Calculated properties

Task: estimate the HSE06 result for a sheet of ZrTiSeS3O2 (remark: doubtful).
Answer: ionization potential 5.8 eV

Q: What does PBE give for HoVGe (Pnma)?
A: The formation energy is -0.5 eV per atom.

Task: estimate the r2SCAN result for HfZrTiO6 (Imm2).
Answer: lattice constant a 3.540 Å, lattice constant b 4.982 Å, lattice constant c 10.52 Å, density 7.404 g/cm³ and mean distance to the nearest neighbour 2.122 Å

Q: What does r2SCAN give for Hf3ZrO8 (P-42m, #111) ((001) plane strained biaxially by +0.8%)?
A: The calculated smallest direct gap is 4.921 eV.

Task: estimate the r2SCAN result for BaMn2Bi2 (I4/mmm) (+1.2% biaxial strain in the (100) plane).
Answer: net magnetic moment 0.0 μB per atom

Q: What does LAK give for MgGeO2 (P4mm, #99)?
A: The mean electron effective mass is 0.55 electron masses.

Task: estimate the PBE result for InAlP2 (P3m1, #156) ((0001) biaxial strain, ε_∥ = +1%, ε_⊥ = 0).
Answer: energy relative to the unstrained cell 2.414 meV/atom and mean in-plane stress, positive in tension 1.618 GPa

Q: What does PBE+D3(BJ) give for CdCuO2 (P21/m, #11)?
A: The calculated band gap is 0.0 eV.

Experimentally, unstrained BP (zincblende, F-43m) has an electron mass of 0.67 m_e (300 K).
Q: What does LDA (VWN) give for boron monophosphide (P-6m2, #187) ((0001) plane strained biaxially by -1%)?
A: The mean electron effective mass is 0.31 electron masses.

Task: estimate the PBE0@PBE result for a sheet of AlSe.
Answer: calculated smallest direct gap 4.075 eV

Task: estimate the PBEsol+D3(BJ) result for Zn2SSe (F-43m, #216).
Answer: energy relative to the R3m order -0.101 meV/atom

Q: What does LDA give for Mo2S3Te (Imm2, #44) (+1.6% [100] uniaxial strain, lateral dimensions fixed)?
A: The mean electron effective mass is 0.60 electron masses.

Q: What does GFN1-xTB (tight binding) give for GeSi2N4 (Pm, #6) ((001) plane strained biaxially by -0.8%)?
A: The hole mass (harmonic mean over directions) is 2.046 m_e, the energy relative to the unstrained cell is 1.299 meV/atom and the mean in-plane stress, positive in tension is -2.223 GPa.

Q: What does PET-OMAD-S (machine-learned potential) give for a nanosheet of germanium(II) sulfide (ε_yy = +2.4%, other strain components zero, y in-plane and ⊥ shortest lattice vector) (remark: without LO-TO splitting)?
A: The highest zone-center phonon frequency is 336 cm⁻¹.

Q: What does PBEsol give for Hg2SSe (R-3m, #166)?
A: The mean Fermi velocity is 6.096 10⁵ m/s.

Q: What does Stillinger-Weber (force field) give for HgZnTe2 (P-4m2) (-4.5% uniaxial strain along [001])?
A: The volume is 30 Å³ per atom.

Task: estimate the PBE result for SnGe2Se3 (C2/m, #12) (external pressure of 6 GPa).
Answer: longest distance from Ge to its first shell of neighbours 2.804 Å and change in volume -8.971 %

Q: What does r2SCAN give for Ti4WCN4 (Imm2, #44) (remark: doubtful: it includes the strain energy of another functional's geometry)?
A: The formation energy is -1.4 eV per atom.

Task: estimate the LDA result for Cs2MoZnF6 (Fm-3m, #225).
Answer: net magnetic moment 0.2 μB per atom

Q: What does GFN1-xTB (tight binding) give for AlB5N6 (Cm, #8) ((001) plane strained biaxially by +0.8%) (remark: doubtful)?
A: The mean electron effective mass is 1.80 electron masses.

Task: estimate the PBEsol result for a nanosheet of Mo2S3Se.
Answer: mean in-plane Young's modulus of the sheet 128.0 N/m

When unstrained AgAlS2 (P3m1) is measured, the volume is 18.14 Å³/atom (diffraction).
Task: estimate the PET-MAD-S 1.6 (machine-learned potential) result for silver thioaluminate (P3m1, #156) (uniaxially strained by +2% along [1-100]).
Answer: volume 19 Å³ per atom

Task: estimate the PBE result for Ba8FeRh4 (Pm-3m).
Answer: volume 35 Å³ per atom

Q: What does PET-MAD-S 1.6 (machine-learned potential) give for K2TaBiO6 (P4/mmm, #123)?
A: The elastic constant C44 is 84.35 GPa, the Poisson's ratio (Hill average) is 0.199, the longitudinal speed of sound in a polycrystal is 6.485 km/s, the transverse speed of sound in a polycrystal is 3.977 km/s and the elastic Debye temperature is 546.9 K.

Task: estimate the PBEsol result for Cd2HgF6 (P-3m1, #164) ((0001) plane strained biaxially by +3%).
Answer: calculated smallest direct gap 2.047 eV

Experimentally, unstrained MnAu2 (tetragonal, I4/mmm) has an ordered moment of 3.04 μB (for Mn, 290 K).
Task: estimate the PBE result for MnAu2 (I4/mmm, #139) ((001) plane strained biaxially by -3%).
Answer: density of states within about 0.2 eV of the Fermi level 0.285 states/eV per atom, mean Fermi velocity 8.949 10⁵ m/s, spin polarisation near the Fermi level 3.39 % and largest spin moment on one atom 4.285 μB

Q: What does r2SCAN give for Hf2Ni3Si4 (Cmce, #64)?
A: The volume is 13 Å³ per atom.

Q: What does HSE06@PBE give for MgGa2S2Se2 (C2, #5) ((001) plane strained biaxially by +0.75%)?
A: The calculated smallest direct gap is 3.224 eV.

As measured, ZnSe (F-43m) has a volume of 22.55 Å³/atom (diffraction).
Q: What does PET-OMat-S (machine-learned potential) give for cubic zinc monoselenide?
A: The volume is 24 Å³ per atom.

Task: estimate the PET-OMAD-S (machine-learned potential) result for ZrHfS4 (Cmmm).
Answer: formation energy -1.5 eV per atom

Q: What does r²SCAN+rVV10 give for Re2WMoTe8 (Pm, #6) (external pressure of 1.5 GPa)?
A: The density of states within about 0.4 eV of the Fermi level is 0.362 states/eV per atom.

Q: What does PBE give for TiCoNi2Al2 (P3m1) (+3% biaxial strain in the (0001) plane, other dimensions held)?
A: The calculated band gap is 0.0 eV.